compound & symmetry & method & shear modulus μ [GPa] & Young's modulus [GPa] & experiment \\
\hline
orthorhombic As2Sr2Zn & Ibam, no. 72 & r2SCAN+rVV10 & 29 & 73 & - \\
rhombohedral Cr2S3 & R-3 & DFT-r2SCAN & 56 & 134 & - \\
cubic B6Co20CrTa2 & Fm-3m, no. 225 & DFT-r2SCAN & 131 & 331 & - \\
orthorhombic Cu2Te & Pmmn, no. 59 & DFT-r2SCAN & 17 & 44 & - \\
AlGeO3 & P-31m & DFT-r2SCAN & 77 & 197 & - \\
Na3Y2ScS6 & C2/m & DFT-r2SCAN & 35 & 85 & - \\
monoclinic AgAlGaNaO4 & P2/m, no. 10 & r2SCAN+rVV10 & 61 & 162 & - \\
D024 Pd3Zr & - & r2SCAN+rVV10 & 89 & 233 & - \\
TaVMn2 & Fm-3m & DFT-r2SCAN & 121 & 313 & - \\
rhombohedral Ca9Pd & R-3, no. 148 & DFT-r2SCAN & 10 & 26 & - \\
tetragonal Ru4SiTa2Zn & P4/mmm, no. 123 & r2SCAN+rVV10 & 138 & 355 & - \\
tetragonal Hg2In6MgP5S4 & I-4m2, no. 119 & r2SCAN+rVV10 & 18 & 50 & - \\
LiInGa2 & P4/mmm & DFT-r2SCAN & 19 & 51 & - \\
hexagonal C2TaW & P6_3/mmc, no. 194 & DFT-r2SCAN & 170 & 440 & - \\
tetragonal Ba3NiO5Sr & P4/nmm, no. 129 & r2SCAN+U & 42 & 110 & - \\
tetragonal Ba4Bi2O & I4mm, no. 107 & r2SCAN+rVV10 & 20 & 50 & - \\
tetragonal O6SrTa2 & P4/mmm, no. 123 & DFT-r2SCAN & 101 & 263 & - \\
beta-O7Si2Y2 & C2/m, no. 12 & DFT-r2SCAN & 62.4 & 164 & shear modulus = 65 GPa, Young's modulus = 170 GPa \\
MgGa2SnAs4 & I-4 & r2SCAN+rVV10 & 34 & 86 & - \\
hexagonal AlOs2Ti & P6_3/mmc, no. 194 & DFT-r2SCAN & 57 & 158 & - \\
zinc-blende SZn & - & DFT-r2SCAN & 36 & 93 & shear modulus = 31.2 GPa (β), Young's modulus = 74.5 GPa (Cleartran grade) \\
double perovskite IrO6Sr2Y & P2_1/c, no. 14 & DFT-r2SCAN & 60 & 158 & - \\
GeSb2O5 & Cmc21 & r2SCAN+rVV10 & 20 & 53 & - \\
monoclinic O2Sc & C2/m, no. 12 & DFT-r2SCAN & 95 & 244 & - \\